compound & space group & theory & remark & result & experiment \\
\hline
Cs2Cd3Te4 & Ibam & r2SCAN-L & - & lattice constant a 6.790 Å; lattice constant b 13.233 Å; lattice constant c 15.660 Å & a = 6.667, b = 13.01, c = 15.39 Å (diffraction, on the paper's own axes) \\
α-Na2B4O7 & P-1, no. 2 & r2SCAN0 & - & formation energy -2.57 eV/atom & formation enthalpy = -786.6 kcal/mol, or -2.624 eV/atom (298 K, crystalline) \\
Pb5Ge3O11 & P3 & revPBE+D3 & D3 may have made this false & elastic constant C33 92.5 GPa; elastic constant C44 19.5 GPa; elastic constant C66 21.7 GPa & C33 = 93 GPa (298 K, ultrasonic pulse superposition), C44 = 22.4 GPa (298 K, ultrasonic pulse superposition), C66 = 21.1 GPa (298 K, ultrasonic) \\
trigonal Bi2Mg3 & - & vdW-DF-cx & - & isotropic shear modulus 16.6 GPa; isotropic Young's modulus 43.6 GPa; isotropic Poisson's ratio 0.314; elastic constant C11 63.6 GPa; elastic constant C12 33.9 GPa; elastic constant C13 21.7 GPa & shear modulus = 13.4 GPa (resonant ultrasound spectroscopy), Young's modulus = 36 GPa (by resonant ultrasound spectroscopy) \\